## rhombohedral ordered Ge<sub>0.25</sub>Si<sub>0.75</sub> in R3m, #160
DFT-PBEsol results
volume: 21 Å³/atom

## tetragonal O<sub>6</sub>Sr<sub>2</sub>TiZr in I4/m, #87
DFT-PBEsol results
volume: 13 Å³/atom

## trigonal Au<sub>7</sub>Bi<sub>3</sub>In<sub>3</sub>Sn<sub>2</sub> in P3m1, #156
PET-OMAD-S (machine-learned potential) results
volume: 24 Å³/atom

## β-Sn3N4 in P63/m
DFT-PBEsol results
volume: 17 Å³/atom

## orthorhombic MgO<sub>2</sub>Sr in Pnma, #62
PET-OMat-S (machine-learned potential) results
volume: 14 Å³/atom

## orthorhombic B<sub>4</sub>CdCo<sub>4</sub>Pb in Cmmm, #65
DFT-PBE results
volume: 11 Å³/atom

## stannite Cu<sub>2</sub>GeHgS<sub>4</sub>, (001) plane strained biaxially by +1.5%
SevenNet-0+D3(BJ) (machine-learned potential) results
volume: 20 Å³/atom
experiment: unstrained Cu2GeHgS4 (I-42m): volume = 19.84 Å³/atom (diffraction)

## orthorhombic Ge<sub>3</sub>PbSi<sub>2</sub> in C222, #21, (010) plane strained biaxially by -1.5%
DFT-PBE results
volume: 25 Å³/atom

## orthorhombic GeSc<sub>2</sub>SeTe<sub>3</sub> in Imm2, #44, ε_[001] = +1.5%, uniaxial
PET-OMAD-S (machine-learned potential) results
volume: 27 Å³/atom

## orthorhombic GeMoSi<sub>3</sub>Zr in Amm2, #38, ε_[100] = -1.5%, uniaxial
DFT-PBEsol results
volume: 15 Å³/atom

## cubic tetramanganese nitride in Pm-3m, #221
BLYP results
remark: doubtful
volume: 11 Å³/atom
experiment: volume = 11.57 Å³/atom (diffraction)

## hexagonal Al<sub>3</sub>Cu<sub>3</sub>Pt<sub>2</sub> in P-6m2, #187
DFT-PBE results
volume: 15 Å³/atom

## orthorhombic copper in Cmcm, #63
GFN1-xTB (tight binding) results
volume: 15 Å³/atom
experiment: Cu (Fm-3m): volume = 11.81 Å³/atom (diffraction)

## AlGa3SbP3 in R3m
DFT-r2SCAN results
volume: 22 Å³/atom

## tetragonal Pb<sub>3</sub>Si<sub>7</sub> in I-4m2, #119
PET-OMat-S (machine-learned potential) results
volume: 26 Å³/atom

## rhombohedral CrFeO<sub>3</sub> in R32, #155, (11-20) plane strained biaxially by +0.75%
PET-OMat-S (machine-learned potential) results
volume: 11 Å³/atom